Calculated properties

- lonsdaleite Si, ε = +2.4% along [1-100], all other strain components zero: SCC-DFTB (tight binding) computed energy gap 1.0 eV; vs experiment: unstrained Si (4-layer polytype, P63/mmc): band gap 1.2 eV (optical transmission)
- ScIn2AlN4 (P-42m, #111): HSE03 computed lowest direct band-gap energy E_dir 2.343 eV
- GaAlNP (R3m, #160), under an applied pressure of 2.5 GPa: DFT (PBE) computed energy gap 0.0 eV
- ordered InP0.5Sb0.5 (P3m1, #156), ε_biax = +1% in the (0001) plane: DFT (LDA) length of lattice vector a 4.373 Å, unit-cell parameter c 7.122 Å, ρ 5.383 g/cm3, mean distance to the closest neighbouring atom 2.610 Å, shortest center-to-vertex distance in the Sb coordination polyhedron 2.741 Å, longest center-to-vertex distance in the Sb coordination polyhedron 2.801 Å
- InAl5N6 (Cm, #8): rev-vdW-DF2 (remark: doubtful: it includes the strain energy of another functional's geometry) formation energy from the elements -1.3 eV per atom
- In2AlGaN2As2 (Fmm2): DFT (PBE) density of states N(E) averaged over approximately EF ± 0.2 eV 0.239 states/eV per atom
- Rb2AgInBr6 (Fm-3m, #225): DFT (PBEsol) (remark: doubtful) G_Hill 8.24 GPa, VRH Young's modulus 22.55 GPa, elastic constant C11 39.90 GPa, elastic constant C12 23.13 GPa, elastic constant C44 8.14 GPa, ν (Hill average) 0.369
- TiPdSi2 (Pmc21): DFT (PBEsol) cell volume per atom 14 A^3/atom
- ordered Sc0.5In0.5N (C2/m, #12), ε_biax = +1% in the (001) plane: DFT (PBEsol) longest center-to-vertex distance in the In coordination polyhedron 2.349 Å, out-of-plane strain normal to (001) -0.605 %
- Al2Cu (P4/mmm), at 9 GPa: revTPSS density of states N(E) averaged over approximately EF ± 0.2 eV 0.263 states/eV per atom
- SiO2 (R32, #155): PBE+D3 (remark: without LO-TO splitting) ω_max(Γ) 1128 cm-1; vs experiment: SiO2 (rutile (stishovite), P42/mnm): highest zone-centre phonon 967 cm⁻¹ (Raman scattering)
- galena (PbS) (Fm-3m, #225), ε_biax = -1% in the (001) plane: DFT (LDA) computed energy gap 0.0 eV; vs experiment: unstrained PbS (galena, Fm-3m): band gap 0.4 eV
- Cr2WMoN4 (P3m1, #156), -3% (0001) biaxial strain, out-of-plane dimension fixed: DFT (r2SCAN) density of states N(E) averaged over approximately EF ± 0.2 eV 0.469 states/eV per atom
- SrRu2As2 (I4/mmm): DFT (PBEsol) density of states N(E) averaged over approximately EF ± 0.2 eV 0.342 states/eV per atom, Drude ħω_p (rms average over x, y and z) 3.469 eV, intraband plasma frequency ωp (E ∥ ab) 3.212 eV, intraband plasma frequency ωp (E ∥ c) 3.934 eV, directionally averaged resistivity–mean free path product 21.79 10⁻¹⁶ Ω m², ρ0λ within the basal plane 24.50 10⁻¹⁶ Ω m²
- HfTaCo6Al4 (Pmm2, #25): DFT (r2SCAN) density of states N(E) averaged over approximately EF ± 0.4 eV 0.325 states/eV per atom, degree of spin polarisation around EF 51.76 %, largest local magnetic moment (spin contribution) 0.901 μ_B
- IrPtNiAl3 (P4mm): MACE-MPA-0 (machine-learned potential) B0 207 GPa